NbTi3Si8 (space group Amm2) | BLYP | cell volume per atom 15.6 Å3/atom
Hg5SSe2Te2 (space group Imm2) | LDA | cell volume per atom 29.6 Å3/atom
B2 RuAl (space group Pm-3m) | PBE | cell volume per atom 13.6 Å3/atom; vs expt.: volume 13.39 Å³/atom (diffraction)
ZnMn (space group Pm-3m), biaxial ε∥ = +1%, (110) plane | PBEsol | cell volume per atom 12.9 Å3/atom; vs expt.: unstrained ZnMn (Pm-3m): volume 14.47 Å³/atom (diffraction)
AgAlB4C4 (space group P2/m) | PET-OMAD-S (machine-learned potential) | cell volume per atom 9.4 Å3/atom
MgZnO2 (space group P3m1) | PBEsol+U | cell volume per atom 11.9 Å3/atom
Ag3CuNi2Sn2 (space group P-4m2), +1.6% biaxial strain in the (001) plane | BLYP (remark: doubtful: it relaxed to a cell whose proportions differ from the given one's by over 8%) | cell volume per atom 17.6 Å3/atom
PbSi2C3 (space group Imm2) | PBEsol | cell volume per atom 12.8 Å3/atom
bismuth oxyselenide (space group I4/mmm) | MACE-MPA-0 (machine-learned potential) | cell volume per atom 19.1 Å3/atom; vs expt.: volume 18.49 Å³/atom (diffraction)
WSSe (space group P3m1) | LDA | cell volume per atom 18.2 Å3/atom
HfTaC2 (space group P4/mmm) | PBE | cell volume per atom 11.9 Å3/atom
NiCdAg3Se4 (space group P-43m) | SevenNet-0 (machine-learned potential) | cell volume per atom 25.6 Å3/atom